{"formula": "K2NiF4-type Rb2MnF4", "xc": "DFT-HSE06", "calculated minimum direct band gap [eV]": 4.98}
{"formula": "Ag2SnTe2", "sg": "P63/mmc", "xc": "DFT-HSE06", "calculated minimum direct band gap [eV]": 0.73}
{"formula": "Mg2As2O5", "sg": "C2/c", "xc": "DFT-PBE", "calculated minimum direct band gap [eV]": 3.98}
{"formula": "Ca3AlAs3", "sg": "Pnma", "xc": "r2SCAN+rVV10", "calculated minimum direct band gap [eV]": 1.03}
{"formula": "Na4CuF5", "sg": "R-3m", "xc": "DFT-HSE06", "calculated minimum direct band gap [eV]": 5.05}
{"formula": "Cs2K4BiP", "sg": "P4/mmm", "xc": "DFT-HSE06", "calculated minimum direct band gap [eV]": 1.43}
{"formula": "RbBiCdF6", "sg": "P-6", "xc": "DFT-HSE06", "calculated minimum direct band gap [eV]": 6.24}
{"formula": "Li6CuAsS2", "sg": "P63/mmc", "xc": "DFT-HSE06", "calculated minimum direct band gap [eV]": 1.65}
{"formula": "defect chalcopyrite ZnGa2Se4", "xc": "HSEsol", "calculated minimum direct band gap [eV]": 2.50, "density [g/cc]": 5.26, "decomposition energy (negative if stable) [meV/atom]": -28, "experimental value": "band gap = 2.2 eV (defect chalcopyrite, 298 K, approximate), density = 5.21 g/cm³ (defect chalcopyrite, structure uncertain)"}
{"formula": "Li3Zn2B2O5(BO3)", "sg": "Amm2", "xc": "DFT-HSE06", "calculated minimum direct band gap [eV]": 5.52}
{"formula": "CaBe2N2", "sg": "P4/mbm", "xc": "DFT-HSE06", "calculated minimum direct band gap [eV]": 2.02}
{"formula": "Sc6WO12", "sg": "R-3", "xc": "DFT-r2SCAN", "calculated minimum direct band gap [eV]": 3.76}
{"formula": "AgBiP2Se6", "sg": "R-3", "xc": "DFT-HSE06", "calculated minimum direct band gap [eV]": 2.08, "experimental value": "smallest direct gap = 1.67 eV (20 K, micro-thermoreflectance)"}
{"formula": "WSeS", "sg": "R3m", "xc": "DFT-HSE06", "calculated minimum direct band gap [eV]": 2.22, "experimental value": "WSeS (alloy, P63/mmc): optical gap = 1.77 eV (1 layer, micro-photoluminescence peak)"}
{"formula": "Ba2BiNbO6", "sg": "R-3", "xc": "DFT-HSE06", "calculated minimum direct band gap [eV]": 3.19, "density [g/cc]": 7.14, "decomposition energy (negative if stable) [meV/atom]": 38, "experimental value": "Ba2BiNbO6 (double perovskite, R-3): smallest direct gap = 3.24 eV (film, UV-vis transmission and reflection)"}
{"formula": "AlTeI7", "sg": "Pc", "xc": "DFT-HSE06", "calculated minimum direct band gap [eV]": 2.60}